Compound	Symmetry	Theory	Remark	Result	measured
Zr5Rh	Cmcm	r2SCAN	-	crystal density 7.11 g/cm³; energy relative to competing phases 37 meV per atom; cohesive energy (E_coh) 5.91 eV atom⁻¹; density of states at the Fermi energy 1.07 per eV per atom	-
C14H12N4S2F2	P-1	G0W0 with the Bethe-Salpeter equation (from r2SCAN)	-	calculated optical gap E_opt from G_0W_0 plus the Bethe-Salpeter equation 3.93 eV; energy of the lowest-lying direct excitonic state at the G₀W₀+BSE level 3.94 eV; calculated exciton binding energy included in the optical gap 1.30 eV; S1 exciton binding energy on the G₀W₀ band structure 1.30 eV	-
GdAlO3 perovskite	Pnma	r2SCAN	-	mean atomic volume 10.4 A^3/atom	volume = 10.38 Å³/atom (295 K, diffraction)
IrKS2	R-3m	the relaxation of a second structure type (r2SCAN)	-	DFT bandgap difference (chalcopyrite minus original structure) -1.51 eV; ΔV/V0 (original phase → chalcopyrite) 16.7 %	-
VMg6O8	Fm-3m	r2SCAN+U	-	crystal density 3.64 g/cm³; energy relative to competing phases 25 meV per atom	-
CoNiLa2O6	P2_1/c	r2SCAN+U	-	mean atomic volume 11.5 A^3/atom	-
L12 AlFe3	-	r2SCAN	-	maximum local magnetic moment 2.58 μB; net magnetization 1.74 T; unsigned degree of spin polarisation at EF 47 %; FM stabilisation energy against the most favourable competing order 136 meV per magnetic atom	AlFe3 (Fm-3m): saturation magnetisation = 1.1 T (293 K); AlFe3 (phase not stated): ordered moment = 1.46 μB (for Fe, Fe_A site, simple-cubic sublattice, neutron diffraction)
chalcopyrite LiInTe2	I-42d	G0W0@HSE06 with spin-orbit coupling	-	signed inversion gap at the G0W0 level (negative when bands are inverted) 2.57 eV; G₀W₀ margin of the topological class 2.57 eV	-
PrInO3	Pnma	HSE06	4f levels left out	calculated direct band gap 4.28 eV	-
U2PN2	P-3m1	r2SCAN	-	crystal density 10.76 g/cm³; energy relative to competing phases -88 meV per atom; cohesive energy (E_coh) 6.38 eV atom⁻¹; density of states at the Fermi energy 0.54 per eV per atom	-
CaLiP	Pnma	r2SCAN	-	formation energy -1.20 eV atom⁻¹	-
RbGeH	P2_1/m	HSE06	-	calculated direct band gap 1.05 eV	-
CoTi2	Fd-3m	r2SCAN	-	crystal density 5.86 g/cm³; energy relative to competing phases 65 meV per atom; cohesive energy (E_coh) 4.91 eV atom⁻¹; density of states at the Fermi energy 0.93 per eV per atom	-
BeB2C2	Pmmn	rev-vdW-DF2	-	crystal density 2.34 g/cm³; energy relative to competing phases 13 meV per atom	-
Ti5Sn	Cmcm	r2SCAN	-	mean atomic volume 17.9 A^3/atom	-
NiDy3Si2	Pnma	r2SCAN	-	shear modulus 51 GPa; modulus of elasticity 127 GPa	-